compound, space group, case, experiment, functional, remark, result
calcium orthovanadate, C2/m, "Pt-on-vanadium substitution (Pt(V)), on 1 of 8 sublattice sites", "undoped Ca3V2O8 (R3c): optical gap = 3.55 eV (powder, UV-vis diffuse reflectance onset)", DD-r²SCANH, -, calculated width of the largest electronic gap close to EF 3.427 eV; calculated energy gap between occupied and unoccupied states 3.427 eV; net spin magnetisation per cell 3 μB; maximum local spin moment 1.064 μB
Mo2Mn2CrFe, C2/m, -, -, r2SCAN, "doubtful: the cells may be in different spin or electronic states, so their differences needn't come from the stated change", mixing enthalpy with respect to R3̄m Mo₂Cr₃Fe and R3̄m Mo₂Mn₃Fe 33.88 meV/atom
AgBaLaS₃, P2₁/m, -, -, MACE-MPA-0 (machine-learned potential), -, lowest zone-centre optic mode frequency (negative when imaginary) 50.59 cm⁻¹
BaAuCu, P-6m2, "Ni substituting for Au, 1 in 8", -, HSE06, doubtful, density of states within about 0.4 eV of the Fermi energy 0.317 states/eV per atom
CuIr₂Nb, -, "(100) film, ~8 Å thick ({110} of the parent tetragonal lattice), outermost Cu replaced by Ag", -, PBEsol, -, electron work function 4.7 eV
N₅OZr₆, C2/m, -, -, r2SCAN, -, heat of formation -2.1 eV/atom
anti-ThCr2Si2-type BiGd₂O₂(1 0 0), -, 7.7 Å thick, -, HSE06, -, maximum local spin moment 6.928 μB
Ta2RuAl3, P63/mmc, -, -, PBEsol, -, heat of formation -0.4 eV/atom
Al₃MnSi₂Y₃(101̄0), P6̄2m, 17.7 Å thick, -, HSE03, not the ground state; doubtful, electron work function 2.9 eV
C₃Ga₂V₅, R3̄m, -, -, BEEF-vdW, -, density of states within about 0.4 eV of the Fermi energy 0.575 states/eV per atom
Cd₂HgMnTe₄, Pmm2, "Fe-on-Mn substitution (FeMn), on 1 of 4 sublattice sites", -, r2SCAN, -, net spin magnetisation per cell 1 μB; maximum local spin moment 4.497 μB
Mn₂W, Fd3̄m, "Ti-on-Mn substitution (TiMn), on 1 of 16 sublattice sites", -, HSE06, doubtful: the cell isn't fully relaxed, density of states within about 0.4 eV of the Fermi energy 0.825 states/eV per atom
CsScCdCl6, P312, "(11-20) surface, 13.3 Å film", -, MS-PBEl, -, ionisation energy 7.4 eV
chalcopyrite zinc silicon arsenide, -, "Co-on-Zn substitution (CoZn), on 1 of 8 sublattice sites", -, r2SCAN, -, a-axis lattice constant 5.601 Å; c 10.90 Å; ⟨d⟩ from the doped site to its 4 NNs 2.392 Å; per-atom volume change ΔV/V0 -0.486 %
N₅Nb₃TaV, Cm, -, -, PBEsol, -, density of states within about 0.4 eV of the Fermi energy 0.184 states/eV per atom; mixing enthalpy with respect to Cm Nb₃V₂N₅ and Cm Nb₃Ta₂N₅ 8.308 meV/atom
Cd₃S₅Zn₂, C2, -, -, DD-r²SCANH, -, calculated width of the largest electronic gap close to EF 2.998 eV; calculated energy gap between occupied and unoccupied states 2.998 eV
ClS₃Se₈Zr₆, -, "sheet, distant pair", -, r2SCAN, doubtful, energy of the pair relative to the two isolated defects 0.282 eV
Au₃InSc₄(112̄0), R3̄m, 7.2 Å thick, -, r2SCAN, -, density of states within about 0.2 eV of the Fermi energy 0.743 states/eV per atom
CaCs₂I₄, I4/mmm, "Se-on-I substitution (SeI) (2-fold site), on 1 of 20 sublattice sites", -, PBEsol, doubtful: the cell's symmetry or starting geometry may have kept it from a lower structure, substitutional energy 2.5 eV
AsS₂Sb₂, C2/m, "Ag-on-Sb substitution (AgSb) (3-fold site), on 1 of 12 sublattice sites", -, HSE12s, -, calculated width of the largest electronic gap close to EF 0.218 eV; calculated energy gap between occupied and unoccupied states 0.134 eV
HfZrTaSe6, P3m1, "Nb substituting for Ta, 1 in 4", -, MACE-MPA-0 (machine-learned potential), doubtful: it includes the strain energy of another functional's geometry, substitutional energy -0.1 eV
Ga₂PdSc₃, P4/mmm, -, -, OFR2, -, calculated energy gap 0.0 eV
MgAlGaGeN4, Ima2, -, -, r2SCAN, -, strong-absorption onset (α = 10 μm⁻¹) 4.079 eV; reflectance (589 nm) 15.94 %; real part of the complex refractive index at 589 nm 2.326; imaginary part of the refractive index at 589 nm 0.072; real part of the complex refractive index at 193 nm 2.814; imaginary part of the refractive index at 193 nm 0.892
Mg3Y3IrZn2, P-62m, "(10-10) surface, 6.2 Å film", -, r2SCAN, -, density of states within about 0.2 eV of the Fermi energy 0.943 states/eV per atom